Simulation summary

Q: What does GGA-PBEsol give for TiGa4C4 (P-3m1)?
A: The bulk modulus K is 166 GPa.

When Ba0.25Sr0.75TiO3 (alloy, Pm-3m) is measured, the band gap is 3.4 eV (film, UV-vis spectrophotometry).
Q: What does HSE give for cubic ordered Ba0.25Sr0.75TiO3 (Im-3m, No. 229)?
A: The theoretical energy gap including spin-orbit interaction is 3.34 eV.

Task: estimate the r²SCAN result for the (110) facet of monoclinic Zn16GeSi16Sb31 (C2, No. 5).
Answer: surface formation energy 0.69 J/m^2

Q: What does r²SCAN give for the (201) facet of orthorhombic TlSc4Se3 (Cmmm, No. 65)?
A: The WF is 3.53 eV.

Task: estimate the r²SCAN result for the (301) facet of tetragonal Ti3PdO (I4/mcm, No. 140).
Answer: surface formation energy 2.05 J/m^2

Q: What does HSE give for hexagonal YGaO3 (P63cm)?
A: The min[E_CB2(k) − E_CB1(k)] for k near the CBM (HSE06, up to 5 eV) is 1.00 eV.

Q: What does r2SCAN+rVV10 give for orthorhombic LiLa2Ge3 (Fmmm, No. 69)?
A: The mass density is 6.09 g/cm³, the formation energy with respect to competing phases is 2 meV/atom, the E_coh per atom is 4.56 eV/atom and the DOS at the Fermi level is 0.29 per eV per atom.

Q: What does the study of a defect (r2SCAN, against HSE06's band edges) give for an Al(i) center in monoclinic ordered CdSiAs1.5P0.5 (C2, No. 5)?
A: The ΔHf of the defect at EF = E_VBM + Eg/2 in its most favorable growth limit is 3.77 eV and the midgap interstitial formation energy E_form relative to the elemental phase is 2.83 eV.

Task: estimate the r2SCAN+U+rVV10 result for monoclinic In2V2O7 (C2/m, No. 12).
Answer: theoretical smallest direct gap 0.74 eV

Task: estimate the r²SCAN result for hexagonal Ba4Nb2O9 (P-6, No. 174).
Answer: net spin moment 0.00 μB per atom

Task: estimate the r2SCAN+U result for Li2NiO3 (C2/m).
Answer: bulk modulus K 134 GPa

Q: What does r2SCAN+rVV10 give for the (11-23) surface of Zr2NiAl3 (R-3m)?
A: The surface formation energy is 2.12 J/m^2.

Task: estimate the r²SCAN result for the (101) surface of La2Pd3Sn5 (Ibam).
Answer: adsorption energy of intact H2S (r²SCAN) -0.60 eV

Q: What does r²SCAN give for δ′-dititanium nitride?
A: The r2SCAN Ead(OH) is -2.28 eV.

Q: What does r2SCANh give for SiAsS (P-1)?
A: The net spin moment is 0.00 μB per atom.

Task: estimate the r²SCAN result for rhombohedral Zr3N (R-3c, No. 167).
Answer: V/N 18.2 Å³ per atom

Q: What does the study of a defect (r2SCAN+rVV10, against HSE06's band edges) give for Zn on Ga's site in CuGa3As2Te2 (P-4m2)?
A: The ΔHf of the defect at EF = E_VBM + Eg/2 in its most favorable growth limit is -0.03 eV.

Experiment gives LaAl2Ge2 (P-3m1) a volume of 22.43 Å³/atom (diffraction).
Q: What does r2SCAN+rVV10 give for trigonal LaAl2Ge2 (P-3m1, No. 164)?
A: The V/N is 22.3 Å³ per atom.

Q: What does r2SCANh give for cubic In24Al7BiP32 (P-43m, No. 215)?
A: The theoretical energy gap including spin-orbit interaction is 1.28 eV, the mass density is 4.38 g/cm³ and the formation energy with respect to competing phases is 32 meV/atom.

Q: What does r²SCAN give for hexagonal Ce3FeC3 (P63/m, No. 176) (remark: the magnetic order is undecided)?
A: The net spin moment is 0.60 μB per atom.

Task: estimate the r²SCAN result for monoclinic Ca2TiWO6 (P21/c, No. 14).
Answer: ΔEf -3.01 eV/atom

Task: estimate the r2SCAN, against HSE06's band edges result for vanadium replacing phosphorus in orthorhombic MgP2 (Pna21, No. 33).
Answer: donor ionization energy ΔED from the conduction band edge 1.19 eV, acceptor ionization energy ΔEA from the valence band edge 0.86 eV, deepest defect level measured from the nearest band edge 0.86 eV, defect-related photoluminescence (PL) peak energy 0.73 eV and defect capture barrier Eb (classical) 0.39 eV

Task: estimate the r2SCAN+rVV10 result for tetragonal BaPd2Zn2 (I4/mmm, No. 139).
Answer: net spin moment 0.00 μB per atom

Task: estimate the r2SCAN+rVV10 result for trigonal MnAs2O6 (P-31m, No. 162).
Answer: elastic shear modulus 78 GPa and Young's modulus 202 GPa

Task: estimate the r²SCAN result for Y2Se3 (Fddd).
Answer: ion-clamped dielectric constant (r²SCAN) 6.21

Task: estimate the r2SCAN+rVV10 result for cubic GeAs4Se8 (F-43m, No. 216).
Answer: elastic shear modulus 6 GPa and Young's modulus 18 GPa

Q: What does r²SCAN give for the (01-15) surface of Li2CuZn2 (R-3m)?
A: The surface formation energy is 1.01 J/m^2.

Task: estimate the r²SCAN result for a Va(O)⁰ center in triclinic MgV5O10 (P-1, No. 2) (O-rich growth conditions).
Answer: E_f 4.72 eV

Q: What does r²SCAN give for the (021) facet of monoclinic InGa2As3 (Cc, No. 9)?
A: The surface formation energy is 0.80 J/m^2.

Q: What does r²SCAN give for the (010) facet of orthorhombic Sc3AgN (Imma, No. 74)?
A: The surface formation energy is 1.44 J/m^2.

Q: What does r²SCAN give for a Ta(i) center in D03 Ta3W?
A: The lattice volume expansion due to a single tantalum interstitial is 29.8 Å³ and the change in total magnetization of the cell upon insertion of one Ta atom is 0.00 μB.

Experiment gives SrF2 (Fm-3m) a volume of 15.54 Å³/atom (diffraction).
Task: estimate the r²SCAN result for cubic strontium fluoride.
Answer: V/N 16.2 Å³ per atom